First-principles data

Nb4Cu (C2/m, monoclinic) | r2SCAN meta-GGA | crystallographic density Dx 8.544 g cm⁻³ | avg. NN distance rNN 2.680 Å | unit-cell parameter a 13.46 Å | b lattice parameter 4.725 Å | lattice constant c 2.680 Å | conventional unit cell angle β 97.24 deg
Ba2SrB2O6 (C2/m, monoclinic) | r²SCANh | calculated lowest direct band-gap energy E_dir 5.076 eV
SrNiSnGe2 (I4mm, tetragonal) | MACE-MPA-0 (machine-learned potential) | lowest Γ-point phonon frequency excluding acoustic modes (imaginary reported as negative) 75.04 cm-1
Ba4N2FBr (R-3m, rhombohedral) | DFT (PBEsol) (remark: doubtful) | orientationally averaged electronic relative permittivity εr,∞ 5.533 | mean long-wavelength refractive index 2.352
AgLiHgSiS4 (I-4, tetragonal), on the lattice of AgLiHgSiSe4 | DFT (PBEsol) | lowest Γ-point phonon frequency excluding acoustic modes (imaginary reported as negative) 36.79 cm-1
Zr2B (R-3m, rhombohedral) | r2SCAN meta-GGA | lowest Γ-point phonon frequency excluding acoustic modes (imaginary reported as negative) 48.62 cm-1
LaNiO3 (R-3c, rhombohedral) | DFT (PBEsol) | unit-cell parameter a 5.411 Å | lattice constant c 12.94 Å | crystallographic density Dx 7.456 g cm⁻³ | avg. NN distance rNN 2.021 Å | average distance from La to its 9 nearest neighbors 2.597 Å [observed: a = 5.46, c = 13.19 Å (X-ray powder diffraction), density 7.212 g/cm³ (perovskite, from unit-cell volume)]
Pt6MgAl (Fm-3m, cubic) | r²SCAN-L | average volume per atom 15.2 Å³/atom